Simulation summary

compound, space group, case, functional, result, experimental value
Ba2SnNbO6, P4/mmm, -, SevenNet-l3i5 (machine-learned potential), arithmetic mean of the Voigt and Reuss shear moduli 78.67 GPa; E_Hill 197.2 GPa; single-crystal elastic constant C11 260.6 GPa; single-crystal elastic constant C12 62.99 GPa; single-crystal elastic constant C13 77.76 GPa; single-crystal elastic constant C33 242.5 GPa, -
Ag3Cu2NiSn2, Pmm2, -, MACE-MPA-0 (machine-learned potential), arithmetic mean of the Voigt and Reuss shear moduli 23.53 GPa; E_Hill 64.60 GPa; Poisson's ratio (Voigt–Reuss–Hill average) 0.373; polycrystalline P-wave velocity 3.542 km/s; transverse sound velocity v_t of the polycrystalline aggregate 1.595 km/s; Debye temperature from elastic constants 209.3 K, -
Si, -, -, MACE-MPA-0 (machine-learned potential), arithmetic mean of the Voigt and Reuss shear moduli 49.18 GPa; E_Hill 124.0 GPa; single-crystal elastic constant C11 127.3 GPa; single-crystal elastic constant C12 65.87 GPa; single-crystal elastic constant C44 67.41 GPa; Poisson's ratio (Voigt–Reuss–Hill average) 0.261, "shear modulus = 66.7 GPa (298 K, Voigt-Reuss-Hill average), Young's modulus = 165 GPa (bulk), C11 = 166 GPa (single crystal, 300 K), C12 = 63.9 GPa (diamond, 300 K), C44 = 79.6 GPa (diamond, single crystal, pure), Poisson's ratio = 0.28 (diamond cubic, 300 K, (100) orientation)"
wurtzite CdS, "P6_3mc, hexagonal", -, BLYP, arithmetic mean of the Voigt and Reuss shear moduli 17.31 GPa; E_Hill 46.18 GPa; single-crystal elastic constant C11 71.20 GPa; single-crystal elastic constant C12 37.14 GPa; single-crystal elastic constant C13 30.13 GPa, "shear modulus = 15 GPa, Young's modulus = 45 GPa, C11 = 90.7 GPa, C12 = 52.12 GPa (hexagonal, single crystal), C13 = 47.3 GPa (greenockite, single crystal, 298 K)"
monoclinic Sr2InNbN4, "C2/m, monoclinic", -, PET-MAD-S 1.6+D3(BJ) (machine-learned potential), arithmetic mean of the Voigt and Reuss shear moduli 92.92 GPa; E_Hill 232.4 GPa, -
CdHg4Te5, I-4m2, -, Stillinger-Weber (force field), arithmetic mean of the Voigt and Reuss shear moduli 15.44 GPa; E_Hill 41.31 GPa; single-crystal elastic constant C11 65.03 GPa; single-crystal elastic constant C12 27.51 GPa; single-crystal elastic constant C13 34.60 GPa; single-crystal elastic constant C33 57.85 GPa, "Hg0.8Cd0.2Te (alloy, F-43m): Young's modulus = 48.1 GPa (single crystal, (111) face, Bridgman-grown)"
Al3As2Sb, C222, -, PET-OMat-S+D3(BJ) (machine-learned potential), arithmetic mean of the Voigt and Reuss shear moduli 34.86 GPa; E_Hill 89.00 GPa; highest Γ-point phonon frequency of the simulation cell 373.9 cm⁻¹; energy relative to the ordered I-4m2 structure -1.535 meV atom⁻¹; Poisson's ratio (Voigt–Reuss–Hill average) 0.277; Vickers hardness predicted by an empirical model 5.264 GPa, -
rhombohedral TiSiO4, "R-3m, rhombohedral", -, MACE-MPA-0 (machine-learned potential), arithmetic mean of the Voigt and Reuss shear moduli 27.21 GPa; E_Hill 75.44 GPa; single-crystal elastic constant C11 144.1 GPa; single-crystal elastic constant C12 81.46 GPa; single-crystal elastic constant C13 86.76 GPa; single-crystal elastic constant C33 214.2 GPa, -
KLaHf2O6, P4/mmm, -, r2SCAN, arithmetic mean of the Voigt and Reuss shear moduli 101.6 GPa; E_Hill 257.2 GPa; single-crystal elastic constant C11 349.9 GPa; single-crystal elastic constant C12 76.30 GPa; single-crystal elastic constant C13 105.2 GPa, -
tetragonal TaAs, "I4_1md, tetragonal", -, PBE, arithmetic mean of the Voigt and Reuss shear moduli 91.82 GPa; E_Hill 234.5 GPa; single-crystal elastic constant C11 283.7 GPa; single-crystal elastic constant C12 152.2 GPa; single-crystal elastic constant C13 121.1 GPa; single-crystal elastic constant C33 235.7 GPa, -
orthorhombic Ni12Sn3Sb, "Pmm2, orthorhombic", -, MACE-MPA-0 (machine-learned potential), arithmetic mean of the Voigt and Reuss shear moduli 53.99 GPa; E_Hill 146.1 GPa; Poisson's ratio (Voigt–Reuss–Hill average) 0.353; polycrystalline P-wave velocity 4.995 km/s; transverse sound velocity v_t of the polycrystalline aggregate 2.383 km/s; Debye temperature from elastic constants 340.2 K, -
hexagonal WSe3, "P6/mmm, hexagonal", -, PET-OMAD-S (machine-learned potential), arithmetic mean of the Voigt and Reuss shear moduli 27.42 GPa; E_Hill 71.84 GPa; single-crystal elastic constant C11 124.4 GPa; single-crystal elastic constant C12 34.41 GPa; single-crystal elastic constant C13 20.96 GPa; single-crystal elastic constant C33 168.7 GPa, -
Sc3LaN, Pm-3m, -, PET-OMat-S (machine-learned potential), arithmetic mean of the Voigt and Reuss shear moduli 18.05 GPa; E_Hill 49.51 GPa; single-crystal elastic constant C11 72.85 GPa; single-crystal elastic constant C12 60.24 GPa; single-crystal elastic constant C44 35.23 GPa, -
Co2PtPd2Ni3, Pmm2, -, EAM (force field), arithmetic mean of the Voigt and Reuss shear moduli 57.84 GPa; E_Hill 157.0 GPa; Poisson's ratio (Voigt–Reuss–Hill average) 0.357; polycrystalline P-wave velocity 4.709 km/s; transverse sound velocity v_t of the polycrystalline aggregate 2.221 km/s; Debye temperature from elastic constants 321.3 K, -
tetragonal Ga2AlAs3, "I-4m2, tetragonal", -, WC, arithmetic mean of the Voigt and Reuss shear moduli 41.23 GPa; E_Hill 103.5 GPa; single-crystal elastic constant C11 133.3 GPa; single-crystal elastic constant C12 26.77 GPa; single-crystal elastic constant C13 51.43 GPa, -
tetragonal GeSi4C5, "I-4m2, tetragonal", -, GFN1-xTB (tight binding), arithmetic mean of the Voigt and Reuss shear moduli 131.7 GPa; E_Hill 323.1 GPa; single-crystal elastic constant C11 396.5 GPa; single-crystal elastic constant C12 57.42 GPa; single-crystal elastic constant C13 136.0 GPa, -
ZrCoSi2, P4/mmm, -, PET-OMat-S (machine-learned potential), arithmetic mean of the Voigt and Reuss shear moduli 53.64 GPa; E_Hill 141.8 GPa; single-crystal elastic constant C11 184.4 GPa; single-crystal elastic constant C12 113.0 GPa; single-crystal elastic constant C13 94.94 GPa; single-crystal elastic constant C33 219.0 GPa, -
Li3Sb, Fm-3m, on the lattice of Li3Bi, SevenNet-0 (machine-learned potential), arithmetic mean of the Voigt and Reuss shear moduli 8.09 GPa; E_Hill 21.60 GPa; single-crystal elastic constant C11 23.79 GPa; single-crystal elastic constant C12 20.82 GPa; single-crystal elastic constant C44 20.40 GPa, -
trigonal In2GaAs3, "P3m1, trigonal", using the In2GaP3 cell parameters, PBE, arithmetic mean of the Voigt and Reuss shear moduli 27.50 GPa; E_Hill 74.57 GPa; single-crystal elastic constant C11 127.6 GPa; single-crystal elastic constant C12 66.94 GPa; single-crystal elastic constant C13 61.21 GPa; single-crystal elastic constant C33 140.9 GPa, -
CuNbO3, R-3c, -, SevenNet-l3i5 (machine-learned potential), arithmetic mean of the Voigt and Reuss shear moduli 50.15 GPa; E_Hill 138.8 GPa; single-crystal elastic constant C11 299.8 GPa; single-crystal elastic constant C12 188.4 GPa; single-crystal elastic constant C13 157.1 GPa; single-crystal elastic constant C33 228.4 GPa, -
trigonal HfTi2N3, "P-3m1, trigonal", -, SevenNet-l3i5 (machine-learned potential), arithmetic mean of the Voigt and Reuss shear moduli 131.0 GPa; E_Hill 337.8 GPa; single-crystal elastic constant C11 422.5 GPa; single-crystal elastic constant C12 178.4 GPa; single-crystal elastic constant C13 193.4 GPa; single-crystal elastic constant C33 430.6 GPa, -
tetragonal Be2TeS, "P-4m2, tetragonal", -, PET-OMAD-S+D3(BJ) (machine-learned potential), arithmetic mean of the Voigt and Reuss shear moduli 53.30 GPa; E_Hill 131.0 GPa; single-crystal elastic constant C11 173.1 GPa; single-crystal elastic constant C12 22.13 GPa; single-crystal elastic constant C13 50.53 GPa; single-crystal elastic constant C33 132.7 GPa, -
orthorhombic Hf2MoWSi8, "C222, orthorhombic", -, MACE-MPA-0 (machine-learned potential), arithmetic mean of the Voigt and Reuss shear moduli 108.3 GPa; E_Hill 272.1 GPa; Poisson's ratio (Voigt–Reuss–Hill average) 0.256; polycrystalline P-wave velocity 6.412 km/s; transverse sound velocity v_t of the polycrystalline aggregate 3.671 km/s; Debye temperature from elastic constants 494.2 K, -
orthorhombic GaAlNP, "Pmm2, orthorhombic", -, MACE-MPA-0 (machine-learned potential), arithmetic mean of the Voigt and Reuss shear moduli 44.61 GPa; E_Hill 116.6 GPa, -